Computed values

At the DFT-PBEsol level, MgZnGe2O6 in R3 shows a V/N of 10 Å^3/atom.

At the DFT-PBE level, AlGaN<sub>2</sub> in P3m1, No. 156 (at 3 GPa) shows a V/N of 11 Å^3/atom.

According to rigid-ion Morse (force field), magnesium oxide in P4<sub>2</sub>/mnm, No. 136 has a V/N of 13 Å^3/atom. Measurements on MgO (Fm-3m) find a volume of 9.31 Å³/atom (296 K, diffraction).

At the PET-OMat-S (machine-learned potential) level, lithium aluminum selenide in R3m, No. 160 shows a V/N of 24 Å^3/atom.

At the rev-vdW-DF2 level, CdI2-type iridium ditelluride shows a V/N of 25 Å^3/atom. In the lab, IrTe2 (C2) shows a volume of 23.77 Å³/atom (100 K, diffraction).

At the PET-OMAD-S (machine-learned potential) level, InGaO<sub>2</sub> in R3m, No. 160 shows a V/N of 17 Å^3/atom.

At the DFT-PBE level, lithium thiogallate in R3m, No. 160 shows a V/N of 18 Å^3/atom. As measured, LiGaS2 (Pna21) has a volume of 20.01 Å³/atom (diffraction).

At the PET-MAD-S 1.6 (machine-learned potential) level, Sn2GePb in P3m1 (-3% uniaxial strain along [0001]) shows a V/N of 33 Å^3/atom.

According to DFT (LDA), ZrPt3Se5Te3 in P3m1 has a V/N of 23 Å^3/atom.

At the DFT (r2SCAN) level, stannite Cu<sub>2</sub>CdSiTe<sub>4</sub> shows a V/N of 28 Å^3/atom.

According to DFT-PBEsol, L21 NbFe<sub>2</sub>Al (-1.5% biaxial strain in the (001) plane) has a V/N of 12 Å^3/atom.

According to DFT-PBE, bismuth oxyselenide in I4/mmm, No. 139 (at 4.5 GPa) has a V/N of 18 Å^3/atom. When Bi2O2Se (I4/mmm) at ambient pressure is measured, the volume is 18.49 Å³/atom (diffraction).